1. Ta2NbC3 (P-3m1), P substituting for C (next to 3 Nb and 3 Ta), 1 in 12: DFT (PBEsol) density of states within about 0.4 eV of the Fermi energy 0.337 states/eV per atom
2. GeSSe (P3m1, trigonal), nanosheet, 2 layers thick: r2SCAN+D3(BJ) (remark: doubtful) valence band maximum below the vacuum level 5.7 eV
3. FeB-type TiSi (Pnma), (100) surface, 9.7 Å film: DFT (PBEsol) density of states within about 0.2 eV of the Fermi energy 0.566 states/eV per atom
4. S₃SeSnTi, nanosheet: PET-MAD-S 1.6 (machine-learned potential) alloy formation energy referenced to the corresponding TiSnS₄ and TiSnSe₄ sheets 2.889 meV atom⁻¹
5. barium calcium molybdenum oxide (Ba₂CaMoO₆) (Fm3̄m, cubic), (110)-oriented surface, 8.8 Å thin film: PW91 E_vac − E_CBM 3.0 eV
6. tin lead oxide (SnPb₅O₈) (P4₂2₁2, tetragonal): DFT (PBE) (remark: doubtful: it includes the strain energy of another functional's geometry) energy of mixing ΔE_mix (reference states: Pb₃O₄ and Sn₃O₄, both in space group P42/mbc) -82.22 meV atom⁻¹
7. Ge2SSe (Pmc21), sheet, 1 layer: HSE06@PBE calculated E_g 1.8 eV [lab value: bulk Ge2SSe (alloy, Pnma): band gap 1.28 eV (optical absorption)]
8. titanium ruthenium niobium oxide (TiRuNb₂O₈) (C222, orthorhombic): DFT (PBE) calculated E_g 0.0 eV
9. CN₂Zr₃ (P3̄m1, trigonal), Pb(Zr) center (next to 6 N), site fraction 1/12: optB88-vdW (remark: doubtful: it includes the strain energy of another functional's geometry) substitutional energy 6.8 eV
10. ordered In₀.₅Ga₀.₅Te (I4/mcm, tetragonal), Sn(Ga) center, site fraction 1/8: rSCAN (remark: doubtful: the moment doesn't fit the electron count, so bands are partly filled on this k-mesh) total magnetic moment per cell 0.775 Bohr magnetons, largest atomic spin magnetic moment 0.072 Bohr magnetons
11. indium aluminum selenide (InAlSe₃) (R32, rhombohedral), (101̄0)-oriented surface, 3.9 Å thin film: DFT (PBE) valence band maximum below the vacuum level 5.9 eV
12. alpha-cristobalite GeO₂: DFT (PBE) volume 16 Å³/atom [lab value: GeO2 (P42/mnm): volume 9.21 Å³/atom (diffraction)]
13. PdAu (R-3m), (11-20) surface, 7.1 Å film: PET-OMAD-S (machine-learned potential) E_surf 1.6 J m-2
14. PdPtSiGe (Pmc21): DFT (PBEsol) mean Si–neighbor distance (6 nearest neighbors) 2.537 angstrom
15. ordered Mg₀.₂₅Cd₀.₂₅Zn₀.₅O (Amm2, orthorhombic), Ag(Cd) center, site fraction 1/4: DFT (r2SCAN) total magnetic moment per cell 1 Bohr magnetons, largest atomic spin magnetic moment 0.321 Bohr magnetons
16. ordered MgS₀.₅Se₀.₅ (R3m, rhombohedral): r2SCAN+rVV10 calculated widest band gap in the vicinity of the Fermi level 3.375 eV, calculated gap between the highest occupied and lowest unoccupied levels 3.375 eV
17. θ-TaN (P-6m2), (11-20) surface, 10.2 Å film: DFT (PBEsol) nearest-neighbor distance averaged over all atoms 2.155 angstrom, film thickness measured between the outermost atomic centers 8.601 angstrom, shortest interatomic distance d_min 2.051 angstrom
18. TiAl intermetallic (P6̄m2, hexagonal), neutral Al(Ti) center, 36-atom cell, Al-rich growth conditions: DFT (PBEsol) defect formation enthalpy ΔH_f -1.1 eV
19. Sc3YAl2N6 (C2): DFT (PBE) E_form -1.5 eV per atom
20. (112̄0) ordered Si₀.₅Ge₀.₂₅Sn₀.₂₅ surface (R3m, rhombohedral), 8.1-Å-thick slab passivated with hydrogen: DFT (PBE) calculated E_g (direct) 1.102 eV
21. MnAu₂ intermetallic (I4/mmm, tetragonal), (001)-oriented surface, 17.4 Å thin film: DFT (r2SCAN) work function 4.7 eV
22. magnesium antimonide (MgSb₂) (P2₁/m, monoclinic), (010)-oriented surface, 10.1 Å thin film: PET-OMat-S (machine-learned potential) E_surf 0.3 J m-2
23. In2PAs (R3m), (11-20) surface, 10.6 Å film: PBEsol+D3 (remark: doubtful: it includes the strain energy of another functional's geometry) E_surf 0.8 J m-2
24. GeHSn, nanosheet: DFT (PBE) length of lattice vector a 4.388 angstrom, unit-cell edge length b 6.206 angstrom, separation of the outermost nuclei along the surface normal 9.359 angstrom
25. (100) ordered Hf₀.₅Zr₀.₅O₂ surface (Pmmn, orthorhombic), 7.2 Å thin film: r2SCAN+D3(BJ) E_vac − E_CBM 2.0 eV
26. zinc-blende SnC (F-43m), (110) surface, 5.3 Å film, hydrogen-capped: PBE+D3 calculated E_g (direct) 2.536 eV
27. La3Co4Sn13 (Pm-3n), neutral Sn-on-Co antisite, 40-atom cell, from the pure elements: DFT (PBE) (remark: doubtful: it includes the strain energy of another functional's geometry) defect formation enthalpy ΔH_f 3.3 eV
28. Si2N2O (Cmc21), B substituting for Si, 1 in 12: DFT (PBEsol) (remark: doubtful: it includes the strain energy of another functional's geometry) substitutional energy 3.0 eV
29. wurtzite InAs (P63mc), (10-10) surface, 15.1 Å film: DFT (PBE) valence band maximum below the vacuum level 4.9 eV [lab value: InAs (F-43m): ionisation energy 5.31 eV (photothreshold)]
30. ordered PbTe₀.₅S₀.₅ (P4/mmm, tetragonal), neutral V(S) center, 32-atom host supercell: DFT (PBEsol) mean outward NN displacement Δr around the defect 0.185 angstrom, maximum host-atom displacement 0.195 angstrom
31. (112̄0) ordered ZnS₀.₂Se₀.₄Te₀.₄ surface (R3m, rhombohedral), 6.1 Å thin film: DFT (PBEsol) valence band maximum below the vacuum level 5.5 eV
32. tetragonal O₃SrTi (I4/mcm, tetragonal), neutral Liᵢ center, 40-atom host supercell, chemical potentials taken from the elemental phases: DFT (PBE) (remark: doubtful: it includes the strain energy of another functional's geometry) defect formation enthalpy ΔH_f 1.2 eV